DFT results

At the PET-MAD-S 1.6+D3(BJ) (machine-learned potential) level, zirconium tetrachloride (ZrCl4) (#13) (+2.4% shear deformation between [001] and [010]) shows an energy relative to the unstrained cell of 0.531 meV/atom and a shear stress of 0.256 GPa.

At the GGA-PBEsol level, MnRuP2 (P21/m) (-1.5% biaxial strain in the (100) plane) shows a longest distance from Mn to its first shell of neighbours of 2.335 Å and a strain normal to the (100) plane of 1.179 %.

According to GGA-PBE, NbLaBa2O6 (#225) has a density of 5.973 g/cm³, a mean distance to the nearest neighbour of 2.261 Å, a lattice constant a of 8.750 Å and a mean distance from the La site to its 6 nearest neighbours of 2.368 Å. Measurements on it find a = 8.592 Å (cubic).

According to WC, rutile tin dioxide (#136) (pressurized to 12 GPa) has a calculated smallest direct gap of 1.450 eV. Experiment gives SnO2 (P42/mnm) at ambient pressure a band gap of 3.59 eV.

According to mBJ, SnTiCd2O6 (#146) (remark: doubtful) has a mean electron effective mass of 0.60 m_e.

At the rigid-ion Morse (force field) level, BaSrZr2O6 (Pmm2) (-1.5% biaxial strain in the (001) plane) (remark: doubtful) shows a volume of 14.2 Å³/atom.

According to r²SCAN, In2Ag9Au (#65) has a volume of 18.0 Å³/atom.

At the GGA-PBE level, cubic strontium zirconate (remark: doubtful: it includes the strain energy of another functional's geometry) shows a formation energy of -3.25 eV/atom. Measurements on SrZrO3 (Pnma) find a formation enthalpy of -1767.3 kJ/mol, or -3.6634 eV/atom (298 K).

At the LDA level, Zr2PbBaO6 (#25) (remark: doubtful: it includes the strain energy of another functional's geometry) shows a formation energy of -3.35 eV/atom.

At the GGA-PBEsol level, strontium digallide (SrGa2) (#191) (uniaxially strained by -4.5% along [1-100]) (remark: doubtful) shows an energy relative to the unstrained cell of 20.33 meV/atom.

According to GW (G0W0 from LDA), zinc-blende boron phosphide has a calculated smallest direct gap of 4.289 eV. When BP (F-43m) is measured, the smallest direct gap is 4.25 eV (film, photo- and electroreflectance).

At the r²SCAN level, ScGe2SbTe5 (P3m1) (remark: doubtful: it includes the strain energy of another functional's geometry) shows a formation energy of -0.43 eV/atom.

According to GGA-PBE, SnIn2La (#123) (at the lattice parameters of LaSnPb2) has an elastic constant C44 of 22.06 GPa, a Poisson's ratio (Hill average) of 0.289, a longitudinal speed of sound in a polycrystal of 2.950 km/s, a transverse speed of sound in a polycrystal of 1.606 km/s and an elastic Debye temperature of 171.8 K.

According to r2SCAN+rVV10, VNb5N3 (#8) (ε_biax = -1.5% in the (001) plane) has a calculated band gap of 0.00 eV.

According to LDA, GaBP2 (#187) has a lowest optical phonon at the zone centre (negative if imaginary) of -221.4 cm⁻¹.

At the optB88-vdW level, WZrSi2 (#47) shows a density of states within about 0.2 eV of the Fermi level of 0.547 states/eV per atom and a mean Fermi velocity of 5.453 10⁵ m/s.